Cs2ZrBr3I3 (R3m); HSE06@PBE; calculated minimum direct energy gap: 3.274 eV
AlGa2P3 (Imm2), at 8 GPa; HSE06@PBE; calculated minimum direct energy gap: 2.587 eV
In2CrO6 (P-31m); PBEsol0; calculated minimum direct energy gap: 2.374 eV
ScAlO3 (R32), (10-10) in-plane biaxial strain of +1.5%; DFT-PBE; calculated minimum direct energy gap: 4.450 eV
BaCaHfZrO6 (Pmmm), at 9 GPa; DFT-PBEsol; calculated minimum direct energy gap: 3.503 eV
ZnSnAs2 (P-4m2); hybrid DFT (HSE06); calculated minimum direct energy gap: 0.188 eV [lab value: ZnSnAs2 (chalcopyrite, I-42d): band gap = 0.73 eV (at Γ)]
chalcopyrite ZnSiAs2 (I-42d); HSE06@PBE; calculated minimum direct energy gap: 1.749 eV [lab value: smallest direct gap = 2.12 eV (chalcopyrite, 300 K, A transition, pseudodirect material)]
alpha-Bi2SeO5, (100) in-plane biaxial strain of -1.5%; DFT (LDA); calculated minimum direct energy gap: 2.767 eV
AlBN2 (P3m1); GW (G₀W₀@PBE); calculated minimum direct energy gap: 6.651 eV
HfTiO4 (P2_12_12); hybrid DFT (HSE06); calculated minimum direct energy gap: 4.298 eV
LaYS3 (P3m1), [0001] axis strained by +3.6%, remaining dimensions unchanged; hybrid DFT (HSE06); calculated minimum direct energy gap: 3.234 eV [lab value: unstrained LaYS3 (P21/m): band gap = 2.0 eV (at an unstated temperature)]
InAlSb2 (P3m1); HSE06@PBE; calculated minimum direct energy gap: 1.095 eV
Ge2Sc2S5 (P-3m1); DFT-PBE; calculated minimum direct energy gap: 0.927 eV
Pb3ZrTi2O9 (Cmm2), [010], [100] shear strain component = +4.5%; HSEsol; calculated minimum direct energy gap: 4.069 eV
SiGeO4 (Cmmm), (001) in-plane biaxial strain of -0.75%; HSE06@PBE; calculated minimum direct energy gap: 5.157 eV
Bi2Sb2Se3Te3 (Cm), at 1.5 GPa; HSE06@PBE; calculated minimum direct energy gap: 0.398 eV
PbSi2N4 (Cc); DFT-PBEsol; calculated minimum direct energy gap: 1.180 eV
SnGe5N8 (R-3m), at 8 GPa; HSE06@PBE; calculated minimum direct energy gap: 3.120 eV
GaSc4Al2N7 (I4mm); DFT-PBE; calculated minimum direct energy gap: 0.313 eV
CdS (P6_3mc), using the CdSe cell parameters; r2SCAN0; calculated minimum direct energy gap: 2.685 eV [lab value: unstrained CdS (P63mc): band gap = 2.42 eV (bulk)]
SiGe (P6_3mc), (0001) in-plane biaxial strain of -4.5%, no out-of-plane cell relaxation; PBE0; calculated minimum direct energy gap: 2.036 eV
GaBAs2 (P-4m2), at 4 GPa; PBE0; calculated minimum direct energy gap: 1.988 eV
LaTaO4 (P-4m2); WC; calculated minimum direct energy gap: 2.648 eV
cubic PbF2; GW (G₀W₀@PBE); calculated minimum direct energy gap: 6.516 eV [lab value: band gap = 5.0 eV (CaF2 type, approximate)]